{"formula": "Ni2GeSi (001)", "sg": "P2_1", "case": "9.2 Å thick", "xc": "r²SCAN", "density of states within about 0.2 eV of the Fermi level [states/eV per atom]": 0.280}
{"formula": "Ga3As2Sb", "sg": "P3m1", "case": "Ga-site Sn (SnGa) (site 1 of 6), doped with 5.56% tin", "xc": "r²SCAN", "lattice constant a [Å]": 4.167, "lattice constant c [Å]": 20.21, "mean distance from the doped site to its 4 nearest neighbours [Å]": 2.725, "change in volume per atom [%]": 2.170}
{"formula": "CoCu", "sg": "P-6m2", "xc": "SevenNet-0 (machine-learned potential)", "remark": "without LO-TO splitting", "highest zone-center phonon [cm-1]": 248}
{"formula": "SrCu2Sb2 (100)", "sg": "P4/nmm", "case": "9.0 Å thick", "xc": "PBEsol", "density of states within about 0.2 eV of the Fermi level [states/eV per atom]": 0.395}
{"formula": "YSc2InN4", "sg": "R3m", "case": "neutral Sc vacancy (site 1 of 2), 32-atom cell", "xc": "PBEsol", "remark": "doubtful", "net spin moment of the cell [μB]": 0.239, "largest spin moment on one atom [μB]": 0.036}
{"formula": "α-CsReO4", "sg": "I41/amd", "case": "(001) surface, 7.3 Å film", "xc": "HSE06@PBE", "calculated smallest direct gap [eV]": 6.035}
{"formula": "epsilon-lutetium(III) sulfide (0001)", "case": "12.0 Å thick", "xc": "PBEsol", "ionization potential [eV]": 7.12}
{"formula": "Ta2O5", "sg": "Cmmm", "case": "(010) surface, 13.0 Å film", "experimental value": "bulk Ta2O5 (Amm2): band gap = 4.0 eV (powder, diffuse reflectance)", "xc": "PBE", "calculated smallest direct gap [eV]": 2.093}
{"formula": "PtTe", "sg": "R-3m", "xc": "rev-vdW-DF2", "density of states within about 0.4 eV of the Fermi level [states/eV per atom]": 0.467}
{"formula": "AgIn (100)", "sg": "C2/m", "case": "9.8 Å thick", "xc": "PBE", "work function [eV]": 4.07}
{"formula": "Ga2Al3Sb4As", "sg": "R3m", "case": "(11-20) surface, 6.5 Å film", "xc": "PBEsol+D3(BJ)", "remark": "doubtful: it includes the strain energy of another functional's geometry", "surface energy [J/m2]": 0.88}
{"formula": "Cu2GaAlO4", "sg": "P-3m1", "xc": "MACE-MPA-0 (machine-learned potential)", "formation energy [eV/atom]": -1.83}
{"formula": "WAl4", "sg": "I4/m", "case": "Mo substituting for W, 1 in 5", "xc": "PBE", "density of states within about 0.4 eV of the Fermi level [states/eV per atom]": 0.461}
{"formula": "c-boron nitride", "case": "neutral N interstitial (N_i), 32-atom simulation cell", "xc": "LDA", "net spin moment of the cell [μB]": 1, "largest spin moment on one atom [μB]": 0.309}
{"formula": "TiBiFe2O6", "sg": "R3", "xc": "SevenNet-l3i5 (machine-learned potential)", "remark": "not the ground state", "elastic constant C44 [GPa]": 16.94, "highest zone-centre vibration of the computed cell [cm⁻¹]": 579.6, "Poisson's ratio (Hill average)": 0.390, "longitudinal speed of sound in a polycrystal [km/s]": 5.215, "transverse speed of sound in a polycrystal [km/s]": 2.213, "elastic Debye temperature [K]": 323.6}
{"formula": "PbSnSSe", "sg": "P3m1", "xc": "PBEsol", "lattice constant a [Å]": 4.072, "lattice constant c [Å]": 7.466, "density [g/cm³]": 6.766, "mean distance to the nearest neighbour [Å]": 2.861, "shortest distance between two atoms [Å]": 2.847}